According to PBEsol, hexagonal ZnAu2Al (P63/mmc, No. 194) has a volume of 16.8 Å³ per atom.

At the r2SCAN level, CaZn2Ga3 (P6/mmm) shows a volume of 18.6 Å³ per atom.

At the MS-PBEl level, hexagonal Sc2GeO (P63/mmc, No. 194) shows a volume of 15.3 Å³ per atom.

According to SCAN, tetragonal BaMgPt2Si (I-4m2, No. 119) has a volume of 20.9 Å³ per atom.

According to PET-OMat-S (machine-learned potential), CsCl-type NiMn (+0.8% strain applied along the [110] axis) has a volume of 12.4 Å³ per atom. Experimentally, unstrained NiMn (Pm-3m) has a volume of 13.23 Å³/atom (diffraction).

According to HSE06, VO (R-3m) has a volume of 8.5 Å³ per atom. Measurements on VO (Fm-3m) find a volume of 8.74 Å³/atom (diffraction).

At the r2SCAN level, wurtzite MgTe (P63mc) (+1.5% biaxial strain in the (0001) plane) shows a volume of 34.3 Å³ per atom. In the lab, unstrained MgTe (P63mc) shows a volume of 32.42 Å³/atom (diffraction).

At the r2SCAN level, rhombohedral Ba2LaRuO6 (R-3, No. 148) ((0001)-plane biaxial strain: -1.5%) (remark: not the ground state) shows a volume of 15.5 Å³ per atom. In experiments on unstrained Ba2LaRuO6 (P-1), the volume is 15.59 Å³/atom (diffraction).